PBEsol gives HfTaN2 (P-6m2) an average volume per atom of 10.9 A^3/atom. PBEsol gives ZrHfN2 (R-3m) (on the lattice of ZrTiN2) a mean distance to the closest neighbouring atom of 2.183 Å and an average distance from the Hf site to its 6 nearest neighbors of 2.170 Å. PBEsol predicts that rock-salt NaF (Fm-3m) (at 4.5 GPa) has a hole conductivity effective mass (directional harmonic mean) of 2.213 mₑ. GFN1-xTB (tight binding) predicts that Ge5Si (P3m1) ((11-20)-plane biaxial strain: +2.25%, cell clamped out of plane) has an elastic strain energy of 11.51 meV per atom and an average of the two in-plane principal stresses (tension taken as positive) of 3.181 GPa. PBEsol gives ordered W0.5Mo0.5 (P4/nmm) a mean density of states in a window of roughly ±0.2 eV centred on EF of 0.513 states/eV per atom, an average band velocity magnitude at EF of 5.285 10⁵ m/s, a polarization-averaged intraband plasma energy of 7.618 eV, a Drude plasma frequency for light polarized in the basal plane of 7.681 eV, a c-axis Drude plasma frequency of 7.491 eV and a mean ρ0 × λ over crystal directions of 7.599 10⁻¹⁶ Ω m². PET-OMAD-S (machine-learned potential) predicts that antifluorite Ir2P (remark: without LO-TO splitting) has a highest Γ-point phonon frequency of 332 cm-1. PBEsol predicts that MgRu2 (Fd-3m) has a mean density of states in a window of roughly ±0.2 eV centred on EF of 1.318 states/eV per atom, a spin polarisation of the electronic states near the Fermi level of 3.76 %, a G_Hill of 34.92 GPa, a Hill-averaged Young's modulus of 98.39 GPa, a C11 of 197.1 GPa and a C12 of 171.1 GPa. revPBE+D3(BJ) predicts that AgCuAl2 (P3m1) (remark: doubtful) has a mean density of states in a window of roughly ±0.2 eV centred on EF of 0.270 states/eV per atom. PBEsol gives YAlN2 (P3m1) (remark: without LO-TO splitting) a highest Γ-point phonon frequency of 705 cm-1. r2SCAN gives Cu3Au-type PdCu3 (ε_biax = -0.8% in the (001) plane) a lowest optical phonon frequency at Γ (imaginary shown as negative) of 145.7 cm-1. PBEsol gives Heusler TiRu2Al (Fm-3m) an average volume per atom of 13.7 A^3/atom. PBE+D3(BJ) gives 2H-SnS2 (P-3m1) ((0001)-plane biaxial strain: +1%, cell clamped out of plane) a mean distance to the closest neighbouring atom of 2.593 Å, a minimum first-shell coordination distance d_min of S of 2.593 Å and a maximum distance from S to its first-shell neighbors of 2.593 Å. GW (G₀W₀@PBE) predicts that cubic perovskite KMgF3 (9 GPa) has a theoretical smallest valence-to-conduction band gap at the same k-point of 12.55 eV. WC gives rock salt LiCl an average electron effective mass of 0.46 mₑ. LDA predicts that half-Heusler TaRuSb has a theoretical smallest valence-to-conduction band gap at the same k-point of 1.762 eV. AM05 gives K2HI (P4/mmm) an average volume per atom of 38.7 A^3/atom. PBEsol gives InAlN2 (P3m1) an a-axis lattice constant of 3.307 Å, a c of 5.449 Å, a theoretical density of 5.463 g/cm^3 and a mean distance to the closest neighbouring atom of 1.953 Å. Experimentally, BAs (F-43m) has a density of 5.22 g/cm³. rev-vdW-DF2 gives BAs (P-6m2) a theoretical density of 3.837 g/cm^3, a mean distance to the closest neighbouring atom of 1.958 Å, an a-axis lattice constant of 3.392 Å and an average distance from the As site to its 3 nearest neighbors of 1.958 Å. PET-OMAD-S+D3(BJ) (machine-learned potential) predicts that GaAlN2 (R3m) (+1% uniaxial strain along [1-100]) has an elastic strain energy of 0.948 meV per atom and a uniaxial stress (tension positive) of 2.845 GPa. EAM (force field) gives gamma-TiCu (ε_biax = -2.4% in the (110) plane) an elastic strain energy of 12.64 meV per atom and an average of the two in-plane principal stresses (tension taken as positive) of -6.046 GPa. PBEsol predicts that ZrWN (P3m1) has an a-axis lattice constant of 3.132 Å, a c of 4.841 Å, a theoretical density of 11.67 g/cm^3 and a mean distance to the closest neighbouring atom of 2.153 Å. PET-MAD-S 1.6 (machine-learned potential) gives InAuPdSn (P3m1) a lowest optical phonon frequency at Γ (imaginary shown as negative) of 79.48 cm-1. LDA predicts that cubic VFeSb (constrained to the NbFeSb lattice) has a maximum site-projected spin moment of 0.000 Bohr magnetons. Measurements on HfNi2Ga (Fm-3m) find a = 6.045 Å (diffraction). PBEsol gives Heusler HfNi2Ga a theoretical density of 11.28 g/cm^3, a mean distance to the closest neighbouring atom of 2.595 Å, an a-axis lattice constant of 5.994 Å and an average distance from the Hf site to its 8 nearest neighbors of 2.595 Å.